DFT results

formula & symmetry & system & method & remark & result & measured \\
\hline
Pt2GeSi & P21/m & - & PBEsol & - & formation enthalpy -0.6 eV/atom & - \\
TaNbCN & Cm & - & SCAN & - & D(E) averaged from about 0.2 eV below to about 0.2 eV above EF 0.505 states/eV per atom; ⟨vF⟩ 3.510 10⁵ m/s & - \\
bronze-phase TiO2 & - & (010) biaxial strain, ε = -1.2% & optB88-vdW & - & V/N 12 Å³/atom & unstrained TiO2 (P42/mnm): volume 10.41 Å³/atom (diffraction) \\
2H-ScCuO2 & P63/mmc & - & PBE & - & V/N 13 Å³/atom & volume 12.74 Å³/atom (290 K, diffraction) \\
Sr3Ca3Au2Hg2 & Amm2 & (001) biaxial strain, ε = +2% & PBE+D3 & doubtful & D(E) averaged from about 0.2 eV below to about 0.2 eV above EF 0.580 states/eV per atom & - \\
Pb2ZrTiO6 & Pmm2 & uniaxial strain ∥ [010]: -1.5% & PBEsol & - & a-axis lattice constant 4.016 Å; b lattice parameter 7.821 Å; lattice parameter c 4.316 Å; mass density 7.956 g cm⁻³; average distance from each atom to its closest neighbor 2.031 Å; shortest Zr–X distance (X in the first shell) 1.966 Å & - \\
NbWSi4 & Cmmm & - & PBEsol & - & V/N 14 Å³/atom & - \\
BaLaCu2O6 & P4/mmm & - & r²SCAN & doubtful & D(E) averaged from about 0.2 eV below to about 0.2 eV above EF 0.255 states/eV per atom & - \\
SnScSbTe4 & - & sheet & HSE03 & - & computed Eg (direct) 0.755 eV & - \\
SnCdO2 & P4mm & - & r²SCAN & - & electron effective mass m* 0.38 mₑ & - \\
Sc3Al2InN6 & Pmm2 & - & PBEsol & - & V/N 11 Å³/atom & - \\
TaNbN2 & Pmm2 & - & RPBE & - & D(E) averaged from about 0.2 eV below to about 0.2 eV above EF 0.056 states/eV per atom & - \\
In3GaSe2S2 & P3m1 & - & PET-OMat-S+D3(BJ) (machine-learned potential) & - & V/N 27 Å³/atom & - \\
SbGaP2 & P-4m2 & - & PBEsol+D3 & - & V/N 24 Å³/atom & - \\
Ba2TiTaO6 & P4/mmm & - & r²SCAN & - & D(E) averaged from about 0.2 eV below to about 0.2 eV above EF 0.233 states/eV per atom & - \\
Co2ZrSn2 & I4/mmm & - & PBEsol & - & mass density 8.495 g cm⁻³; average distance from each atom to its closest neighbor 2.573 Å; a-axis lattice constant 3.971 Å; lattice parameter c 11.07 Å; mean Sn-site bond distance (CN = 5) 2.491 Å & - \\